ZrTiN2 (Pmmn), (001) surface, 12.4 Å film by PBEsol => mean distance to the nearest neighbour 2.132 Å, distance between the film's outermost nuclei 10.55 Å, shortest distance between two atoms 2.069 Å
β-Si3N4, C_N (site 2 of 2), dopant: C, 12.5% by PBE => computed widest gap near the Fermi level 2.408 eV, computed gap between filled and empty levels 0.000 eV; vs lab value: undoped Si3N4 (amorphous): band gap 5.0 eV (approximate value)
pseudobrookite Ti2MgO5, (001) facet, thickness t = 15.0 Å by PW91 => computed band gap 2.2 eV; vs lab value: bulk Ti2MgO5 (pseudobrookite, Cmcm): band gap 3.4 eV
monoclinic GaIn2Sb2As (Cm), (010) facet, thickness t = 6.7 Å by r2SCAN+D4 (remark: doubtful: it includes the strain energy of another functional's geometry) => surface energy 0.6 J/m2
trigonal Zn6S5Se (P3m1) by PBE => lattice constant a 3.884 Å, lattice constant c 19.06 Å
hexagonal Sc5Lu3Te (P-62m) by SevenNet-0 (machine-learned potential) => elastic constant C44 10.91 GPa, highest zone-centre vibration of the computed cell 189.6 cm⁻¹, energy of mixing from Lu8Te and Sc8Te in the P-62m structure -15.02 meV/atom, Poisson's ratio (Hill average) 0.396, longitudinal speed of sound in a polycrystal 3.507 km/s, transverse speed of sound in a polycrystal 1.454 km/s
orthorhombic Pt2Ru (Immm), neutral V_Ru, Pt-rich case, periodic cell with 27 atoms by PBE => formation energy 0.7 eV
cubic In (Im-3m), (111) facet, thickness t = 5.5 Å by PBE => work function 4.1 eV; vs lab value: In (phase not stated): work function 4.12 eV (polycrystal or average over low-index faces)
TaC (Immm) by PBEsol => volume 11 Å³/atom; vs lab value: TaC (Fm-3m): volume 11.04 Å³/atom (diffraction)
monoclinic SnVSe4 (P2/m) by r2SCAN+rVV10 => density of states within about 0.2 eV of the Fermi level 0.534 states/eV per atom, spin polarisation near the Fermi level 61.79 %, largest spin moment on one atom 1.464 μB
NaLi5S6 (Amm2) by PET-OMat-S (machine-learned potential) => formation energy -0.9 eV/atom
BaSi2, (11-20) thin film, approx. thickness 10 Å, La instead of the outermost Ba by WC => work function 3.9 eV